First-principles data

Within PET-OMat-S (machine-learned potential), Sb replacing Sn (next to 3 Si and 1 Sn) in ordered Sn<sub>0.3125</sub>Ge<sub>0.4375</sub>Si<sub>0.25</sub> [P3m1] (site fraction 1/15) is found to have a substitution energy of 0.45 eV.

A neutral Ba vacancy (site 2 of 2) in barium hafnium titanium oxide Ba<sub>3</sub>HfTi<sub>2</sub>O<sub>9</sub> [P-3m1] (cell size N<sub>atoms</sub> = 30) was studied in DFT (PBEsol), where its mean outward shift of the defect site's first shell of neighbours equals 0.025 Å and its largest shift of a host atom equals 0.110 Å.

SnCSi<sub>6</sub> [I2<sub>1</sub>2<sub>1</sub>2<sub>1</sub>] was studied in PET-MAD-S 1.6 (machine-learned potential) (remark: doubtful: the cell and its end members may not have kept one structure), where its energy of mixing from CSi3 and SnSi3 in the P-4m2 structure equals 84.76 meV/atom.

Sc6ZnSe5 [C2/m] was studied in HISS, where its calculated band gap equals 0.00 eV.

A neutral Mg-on-W antisite in MgWPd6 [P4/mmm] (32-atom cell) was studied in DFT (r2SCAN), where its density of states within about 0.4 eV of the Fermi level equals 0.534 states/eV per atom.

A (100) film of intermetallic SrIn<sub>2</sub>Bi (~10 Å thick, indexed on the ordered crystal's axes, outermost In replaced by Ga) was studied in DFT (PBEsol), where its work function equals 3.48 eV.

Within EV93, FeO [Fm-3m] is found to have a density of states within about 0.4 eV of the Fermi level of 0.715 states/eV per atom, a spin polarisation near the Fermi level of -97.06 % and a largest spin moment on one atom of 3.643 μB. In experiments on it, the ordered moment is 4.03 μB (for Fe, for the composition Fe₀.₉₉O, at 8 K, by neutron diffraction, on a powder).

A neutral Pt-on-Ga antisite in Rh6PtGa [C2/m] (32-atom cell, from the pure elements) was studied in hybrid DFT (HSE06) (remark: doubtful: it includes the strain energy of another functional's geometry), where its formation energy equals 1.61 eV.

Within SevenNet-0+D3(BJ) (machine-learned potential), the potassium sodium oxide KNaO [P3m1] (remark: doubtful: it relaxed to a cell whose proportions differ from the given one's by over 8%) is found to have a volume of 18.0 Å³ per atom.

AgBF<sub>5</sub> [P4/n] was studied in SCAN, where its density of states within about 0.4 eV of the Fermi level equals 0.100 states/eV per atom.

intermetallic PdNiZnIn [F-43m] was studied in MACE-MPA-0 (machine-learned potential), where its lowest optical phonon at the zone centre (negative if imaginary) equals 119.4 cm⁻¹.

Within DFT (r2SCAN), the (110) facet of titanium vanadium gallium sulfide Ti<sub>2</sub>V<sub>2</sub>GaS<sub>8</sub> [Imm2] (d<sub>slab</sub> = 4.8 Å) is found to have an electron affinity of 5.00 eV.

Within PBEsol+DMFT, a neutral fluorine interstitial defect in CuGaSiO₄ [I2₁2₁2₁] (28-site supercell) is found to have a largest lasting moment of a d shell in the paramagnet of 0.000 μB and a largest instantaneous moment of a d shell of 0.153 μB.

Within hybrid DFT (HSE06), a neutral As vacancy in RaAs<sub>2</sub>O<sub>6</sub> [P-31m] (pure-element reservoirs, 27-atom supercell) is found to have a formation energy of 12.34 eV.

Within DFT (r2SCAN), the calcium copper germanide Ca<sub>2</sub>CuGe<sub>2</sub> [C2/m] is found to have an elastic Debye temperature of 371.9 K.

Hf substituting for Sc (10-fold site) in Sc2PdZn5 [P21/m] (1 in 8) was studied in DFT (PBEsol), where its substitution energy equals 0.48 eV.

The (101) surface of Sr2Pd [I4/mcm] (7.6 Å film) was studied in r2SCAN+SOC (remark: doubtful: it includes the strain energy of another functional's geometry), where its surface energy equals 0.52 J/m².

Within DFT (r2SCAN), intermetallic Pt<sub>3</sub>Pd<sub>2</sub>Ga [C2/m] is found to have a formation energy of -0.27 eV per atom.

the scandium copper silicide Sc<sub>3</sub>Cu<sub>4</sub>Si<sub>2</sub> [P-62m] was studied in vdW-DF2, where its density of states within about 0.2 eV of the Fermi level equals 0.561 states/eV per atom.

The (110) facet of intermetallic MnRhCoGa [F-43m] (d<sub>slab</sub> = 8.2 Å) was studied in DFT (PBEsol), where its net magnetic moment equals 1.07 μB per atom.

A neutral Ir-on-Hf antisite (site 1 of 3) in Hf6Ir5Rh [P-1] (24-atom cell, from the pure elements) was studied in PET-OMat-S (machine-learned potential), where its formation energy equals 2.94 eV.

Within r2SCAN+D3(BJ), the (110) facet of intermetallic Au<sub>2</sub>AgZn [P4/mmm] (d<sub>slab</sub> = 6.3 Å) (remark: doubtful) is found to have a density of states within about 0.2 eV of the Fermi level of 0.286 states/eV per atom.

Within r2SCAN+SOC, La<sub>6</sub>Sc<sub>3</sub>PdIr<sub>11</sub>Sb<sub>9</sub> [C222] is found to have a density of states within about 0.4 eV of the Fermi level of 0.590 states/eV per atom.

Within SevenNet-0 (machine-learned potential), intermetallic FeCoPd<sub>4</sub>Ni<sub>10</sub> [C2/m] is found to have a formation energy of 0.07 eV per atom.

The (111) facet of scandium tin nitride Sc<sub>6</sub>Sn<sub>2</sub>N [Fm-3m] (d<sub>slab</sub> = 5.1 Å) was studied in r2SCAN+D3(BJ)-ATM, where its surface energy equals 1.34 J/m².

A neutral Ge vacancy (site 8 of 8) in Sn<sub>3</sub>Ge<sub>8</sub>Si [Cm] (pure-element reservoirs, 36-atom supercell) was studied in PET-OMat-S (machine-learned potential), where its formation energy equals 1.44 eV.

The (100) facet of intermetallic Mg<sub>5</sub>In [Amm2] (d<sub>slab</sub> = 9.7 Å) was studied in DFT (PBEsol), where its work function equals 3.56 eV.

Within rev-vdW-DF2, the (100) surface of Ir3CuZn4 [I4/mmm] (10.5 Å film) is found to have a density of states within about 0.2 eV of the Fermi level of 0.451 states/eV per atom.

RuCrO₄ [Cmmm] was studied in DFT (r2SCAN) (remark: doubtful), where its density of states within about 0.2 eV of the Fermi level equals 0.564 states/eV per atom and its spin polarisation near the Fermi level equals -22.29 %.

Within optB88-vdW, the (001) facet of lanthanum chromium oxide La<sub>2</sub>CrO<sub>6</sub> [C2/c] (d<sub>slab</sub> = 16.0 Å) (remark: doubtful: it includes the strain energy of another functional's geometry) is found to have a surface energy of 0.92 J/m².

A neutral vacancy (site 1 of 4) in iodine [C2] (pure-element reservoirs, 24-atom supercell) was studied in optPBE-vdW (remark: doubtful: it includes the strain energy of another functional's geometry), where its formation energy equals 1.18 eV.

A sheet of ordered Hf<sub>0.6</sub>Ti<sub>0.4</sub>Se<sub>1.6</sub>Te<sub>0.4</sub> [Cm] (2 layers thick) was studied in rev-vdW-DF2, where its density of states within about 0.2 eV of the Fermi level equals 0.229 states/eV per atom.